Calculations on CoAgCuPd (P3m1) with PBEsol yield a density of states within about 0.4 eV of the Fermi level of 0.812 states/eV per atom, a spin polarisation near the Fermi level of -57.96 % and a largest spin moment on one atom of 1.797 μB.
Calculations on paraelectric LiTaO$_{3}$ with LDA yield a volume of 10 Å³/atom. Experimentally, LiTaO3 (R3c) has a volume of 10.56 Å³/atom (diffraction).